GGA-PBEsol predicts that CInSSc (P2/m) (+1% uniaxial deformation along [001]) has a volume of 15.7 Å³/atom.
GGA-PBEsol predicts that GaHfTi3Zr3 (P3m1) has a volume of 19.1 Å³/atom.
r²SCAN predicts that CaNb3O9Pb2 (P-3m1) has a volume of 13.2 Å³/atom.
PET-OMat-S (machine-learned potential) gives NiAs-type titanium monotelluride a volume of 21.4 Å³/atom. As measured, it has a volume of 20.34 Å³/atom (diffraction).